H14B12O12 (P21/c): calculated and measured properties

Volume. Calculations give 7.21 Å³/atom with r²SCAN+rVV10. Measurements give 7.51 Å³/atom (293 K, diffraction).